r2SCAN meta-GGA predicts that tetragonal O5 P1 W1 [P4/n] has a density of 6.13 g/cm^3, a formation energy ΔE_cp relative to the most competing phases of 56 meV/atom and a cohesive energy of 5.90 eV atom⁻¹.

HSE06 hybrid DFT gives Hf2IBr6 [P-1] a calculated E_g of 1.20 eV.

r2SCAN meta-GGA predicts that NbGeAs [P4/nmm] has a density of 7.82 g/cm^3, a formation energy ΔE_cp relative to the most competing phases of 22 meV/atom, a cohesive energy of 4.90 eV atom⁻¹ and an electronic density of states at the Fermi level N(E_F) of 0.31 per eV per atom.

r2SCAN meta-GGA predicts that LaPd2Si [Pnma] has a magnetic moment of 0.00 μ_B/atom.

DFT (PBEsol) predicts that Pt/GaAs(110) has a base-10 logarithm of the density of mid-gap states of 14.62 per eV and cm² and a separation work of 4.80 J m⁻².

Measurements on AgInS2 (R-3m) find a volume of 19.76 Å³/atom (diffraction). r2SCAN meta-GGA predicts that CuAu-type AgInS2 has an average volume per atom of 24.6 Å^3/atom.

DD-r2SCANH with spin-orbit coupling gives NaSbF4 [P21/c] a DD-r2SCANH minimum direct gap minus fundamental gap of 0.17 eV.

r2SCAN+rVV10 gives tetragonal Al10 Ge2 Rb3 Sr2 [I4/mmm] a ΔE_f of -0.22 eV atom⁻¹.

r2SCAN+rVV10 predicts that tetragonal Ba1 I4 Li2 [P4/nbm] has a density of 4.27 g/cm^3, a formation energy ΔE_cp relative to the most competing phases of 21 meV/atom and a cohesive energy of 3.27 eV atom⁻¹.

r2SCAN meta-GGA predicts that Rb2Li3InS4 [Ibam] has a density of 3.07 g/cm^3, a formation energy ΔE_cp relative to the most competing phases of -27 meV/atom and a cohesive energy of 3.43 eV atom⁻¹.

r2SCAN+rVV10 predicts that cubic Ge1 Pt1 Zr1 [F-43m] has a density of 10.24 g/cm^3, a formation energy ΔE_cp relative to the most competing phases of -189 meV/atom and a cohesive energy of 6.50 eV atom⁻¹.

r2SCAN meta-GGA gives CuPtSbS2 [Cmc21] a density of 7.72 g/cm^3, a formation energy ΔE_cp relative to the most competing phases of -24 meV/atom, a cohesive energy of 4.06 eV atom⁻¹ and an electronic density of states at the Fermi level N(E_F) of 0.07 per eV per atom.

r2SCAN meta-GGA predicts that orthorhombic Mg2 N8 Zr5 [Immm] has a magnetic moment of 0.00 μ_B/atom.

r2SCAN predicts that WS2:Nb ([Nb] = 10^18 cm⁻³, growth temperature 1100 °C, anion share 0.5) has a log₁₀ of the free-hole density n_h in cm⁻³ of 17.55, an acceptor level above the valence band maximum of 0.110 eV, a log10 of the solid solubility limit in atoms/cm³ of 20.70 and a supersaturation Δμ of -1.32 eV.

the study of a defect (r2SCAN, against HSE06's band edges) gives Ti at the Ta position in Hg2Ta2O7 pyrochlore a ΔH_f of the defect at E_F = E_VBM + E_g/2 in its most favorable growth limit of 1.78 eV.

r2SCAN meta-GGA gives the (10-12) surface plane of hexagonal Mg2 O3 Ti1 [P63/mmc] a surface formation energy of 1.62 J m⁻².